Simulation summary

We ran GGA-PBEsol on CdCl2-type NiCl2 [R-3m] and found that its ΔHf is -0.7 eV/atom. When NiCl2 (R-3m) is measured, the formation enthalpy is -304.8 kJ/mol (298 K, JANAF review of thermochemical data). When pyrite cobalt disulfide is calculated with r2SCANh, the ΔHf is -0.5 eV/atom. Experimentally, it has a formation enthalpy of -152.1 kJ/mol (cubic, 298 K). When TaNi3 [P21/m] is calculated with PBE+D3, the m_spin(Ni) is 0.00 μ_B. We ran GGA-PBE on Y211 [Pnma, No. 62] (remark: in its own antiferromagnetic order) and found that its net spin moment is 0.0 μB per atom. We ran evGW0 on chalcopyrite lithium gallium telluride (structure from r2SCAN with the rVV10 vdW correction) and found that its theoretical direct band gap is 3.19 eV. Experimentally, it has a band gap of 2.41 eV. We ran rVV10 on rock-salt zirconium carbide [Fm-3m, No. 225] and found that its K0 is 216 GPa. As measured, it has a bulk modulus of 214.2 GPa (NaCl type (B1), 298 K, sample density 6.118 g/cm3). We ran GGA-PBE on skutterudite cobalt triarsenide [Im-3, No. 204] and found that its mean atomic volume is 18 Å^3/atom. When it is measured, the volume is 17.26 Å³/atom (diffraction). When Pb2MnO4 [P-421c, No. 114] is calculated with PBE+U, the m_spin(Mn) is 2.78 μ_B. When beta-potassium hexafluoroaluminate is calculated with RPBE, the theoretical direct band gap is 6.25 eV. We ran DFT-LDA on Y2Fe14B [P42/mnm, No. 136] and found that its compressional wave velocity vp is 6.43 km/s, its transverse sound velocity vt is 3.58 km/s and its Debye temperature (ΘD) is 527 K. Measurements on it find a Debye temperature of 429 K (298 K). When Rb2CO3 [P21/c] is calculated with r2SCAN0, the ΔHf is -1.9 eV/atom. In experiments on Rb2CO3 (P21/c), the formation enthalpy is -1.949 eV/atom (298 K). We ran BLYP on Heusler Co2TiSn and found that its mean atomic volume is 15 Å^3/atom. Experimentally, it has a volume of 14.02 Å³/atom (diffraction). We ran r2SCAN+rVV10 on vacancy-ordered double perovskite rubidium hexabromotellurate [Fm-3m, No. 225] and found that its mean atomic volume is 34 Å^3/atom. When potassium chromate [Pnma, No. 62] is calculated with revTPSS, the theoretical band gap is 3.1 eV. We ran HSE06 with spin-orbit coupling on Rb3Nb2AsSe11 [Cc, No. 9] (structure from r2SCAN with the rVV10 vdW correction) and found that its theoretical direct band gap is 1.99 eV. When chalcopyrite zinc germanium arsenide [I-42d, No. 122] is calculated with revPBE, the theoretical band gap is 0.0 eV. When it is measured, the band gap is 1.15 eV. We ran BLYP on inverse spinel copper ferrite [Imma, No. 74] and found that its m_spin(Cu) is 0.46 μ_B and its m_spin(Fe) is 3.47 μ_B. When YTe3 [Cmcm] is calculated with r2SCAN0, the mean atomic volume is 30 Å^3/atom. When K4Nb2S11 [Pca21, No. 29] (structure from r2SCAN with the rVV10 vdW correction) is calculated with CAM-B3LYP, the theoretical direct band gap is 5.12 eV. We ran HSE06 hybrid DFT on orthorhombic perovskite NaOsO3 and found that its C33 is 286 GPa, its C44 is 79.1 GPa and its C66 is 82.9 GPa. We ran r2SCAN+rVV10 on rhombohedral cesium germanium chloride [R3m, No. 160] and found that its mean atomic volume is 31 Å^3/atom. When Bi12TiO20 [I23] is calculated with optB86b-vdW, the unit-cell parameter a is 10.189 Å. In the lab, it shows a = 10.176 Å (γ, bcc sillenite). When B20 PtAl [P213, No. 198] is calculated with AM05, the ΔHf is -1.0 eV/atom. Measurements on it find a formation enthalpy of -47.95 kcal/mol (298 K). When cobalt titanate [R-3, No. 148] is calculated with optB86b-vdW, the ΔHf is -2.3 eV/atom. Experiment gives it a formation enthalpy of -1207 kJ/mol, or -2.5027 eV/atom (298 K). When K3SmAs2S8 [C2/c, No. 15] is calculated with r2SCAN0 (remark: 4f levels left out), the theoretical direct band gap is 3.99 eV. Measurements on it find a band gap of 2.2 eV (UV/vis/NIR spectroscopy). We ran PET-OMat, Reuss's bound at 300 K, on a structure that the potential relaxed and DFT didn't on Mn3Sn [P63/mmc, No. 194] and found that its K0 is 86 GPa. When Mn3Sn (P63/mmc) is measured, the bulk modulus is 64.5 GPa (hexagonal kagome, antiferromagnetic, single crystal, 300 K, resonant ultrasound spectroscopy). We ran r2SCANh on Ta5Ge3 [I4/mcm] and found that its unit-cell parameter a is 6.614 Å and its c is 12.006 Å. Measurements on it find a = 6.599, c = 12.01 Å (α). When lead chromate [P21/c, No. 14] is calculated with revPBE (remark: it relaxed far from the starting structure), the unit-cell parameter a is 7.065 Å, the lattice parameter b is 8.290 Å, the c is 8.802 Å and the interaxial angle β is 126.76 degrees. In the lab, PbCrO4 (P21/c) shows b = 7.41, c = 6.779 Å (monazite-type monoclinic, 300 K, P21/n setting, powder XRD, on the paper's own axes). We ran HSE06 hybrid DFT on CaZn2N2 [P-3m1, No. 164] and found that its mean atomic volume is 12 Å^3/atom. We ran SCAN on calcium metaniobate [Pbcn, No. 60] and found that its mean atomic volume is 12 Å^3/atom. As measured, it has a volume of 12.41 Å³/atom (diffraction). When monoclinic Cu6Sn5 is calculated with HSEsol, the K0 is 96 GPa. In experiments on Cu6Sn5 (C2/c), the bulk modulus is 84.4 GPa (ultrasonic pulse-echo). When C40 vanadium disilicide [P6422, No. 181] is calculated with vdW-DF-cx, the mean atomic volume is 13 Å^3/atom. When it is measured, the volume is 12.82 Å³/atom (diffraction).